Calculated properties

DFT-PBE predicts that defect chalcopyrite Al2CdTe4 has a length of lattice vector a of 6.276 Å and a lattice parameter c of 11.93 Å. When it is measured, a = 6.011, c = 12.21 Å (defect chalcopyrite, 298 K, structure assignment uncertain).
DFT-PBEsol predicts that AlIn4P3Sb2 (#160) has a formation energy of -0.1 eV atom⁻¹.
DFT (r2SCAN) predicts that Pd4Te5Se3 (#146) has a formation energy of -0.3 eV atom⁻¹.
DFT-PBEsol predicts that a WGeSi(100) slab (#107) (8.1 Å thick film) has a work function φ of 4.9 eV.
DFT-PBEsol gives an ultrathin sheet of W3Te4S2 a mean nearest-neighbour (NN) spacing of 2.536 Å, a thickness between the outermost atoms of 3.892 Å, a length of lattice vector a of 5.822 Å, an average distance from Te to its 3 nearest neighbors of 2.715 Å and an average distance from S to its 3 nearest neighbors of 2.393 Å.
DFT-PBEsol gives tungsten substituting for niobium in Nb2CIn MAX phase (1 in every 16 substituted) a DOS near E_F (about ±0.4 eV) of 0.443 states/eV per atom.
HSE06@PBE gives a Ga2PAs(11-20) slab (#156) (7.8 Å thick film) an E_vac − E_VBM of 5.7 eV.
PET-MAD-S 1.6 (machine-learned potential) predicts that a neutral lithium interstitial defect in PbGe7 (#25) (32-atom simulation cell, Pb-rich chemical potentials) has a defect formation energy of -0.3 eV.
DFT (r2SCAN) gives barium substituting for thorium in ThSbTe (#129) (1 in every 8 substituted) a length of lattice vector a of 4.460 Å, a lattice parameter c of 9.304 Å, a doped-site bond distance d_avg, averaged over the 9 nearest neighbours of 3.438 Å and a volumetric strain based on volume per atom of 1.864 %.
rev-vdW-DF2 gives an ultrathin sheet of theophrastite (H2NiO2) (number of layers: 2) an E_vac − E_VBM of 2.6 eV.
DFT-PBE predicts that alpha-Ga2O3 has a m_e* of 0.21 m0. Experiment gives Ga2O3 (alpha (corundum, rhombohedral), R-3c) an electron mass of 0.316 m_e (film, along c, infrared ellipsometry).
DFT-PBEsol predicts that AuAg5Pt6 (#139) has an atomic volume of 16 Å^3/atom.
PBE+D3(BJ)+SOC gives an ultrathin sheet of CuI (#156) (number of layers: 2) an electron affinity (EA) of 2.4 eV. When CuI (F-43m) is measured, the electron affinity is 3 eV.
DFT (LDA) gives the (100) surface of CuAl6 (C2/m) (11.2 Å film) a work function φ of 4.2 eV.
DFT-PBE gives cubic NbN a DOS near E_F (about ±0.4 eV) of 0.474 states/eV per atom.
DFT-PBEsol gives a neutral scandium-site vacancy in InScYN3 (#107) (30-atom supercell, elemental reference states) (remark: doubtful) a defect formation energy of 8.9 eV.
PBEsol+D3(BJ) predicts that a LiNbO3-type MgSiO3(11-20) slab (4.8 Å thick film) has an electron affinity (EA) of 2.8 eV.
r2SCAN+rVV10 gives a CoZrH3(100) slab (#63) (5.3 Å thick film) (remark: doubtful) a work function φ of 3.7 eV.
DFT (LDA) predicts that an ultrathin sheet of TaS2 (#166) (number of layers: 4) has a work function φ of 5.4 eV. Experiment gives TaS2 (P63/mmc) a work function of 5.6 eV.
PBE+D3(BJ) gives the (001) surface of ZnSnSb2 (P-4m2) (18.8 Å film) a DOS near E_F (about ±0.2 eV) of 0.276 states/eV per atom.
DFT-PBEsol gives a SnCdAs2(11-20) slab (#166) (6.0 Å thick film) a surface energy σ of 0.7 J/m^2.
DFT (r2SCAN) predicts that an epsilon-FeSi(001) slab (#198) (15.6 Å thick film) (remark: doubtful) has a work function φ of 4.6 eV.
DFT-PBE gives a (10-10)-oriented film of ZnO (around 14 Å in thickness) an electron affinity (EA) of 4.9 eV.
DFT-PBEsol gives a Fe5Mn(100) slab (#10) (7.2 Å thick film) (remark: doubtful) a work function φ of 4.1 eV.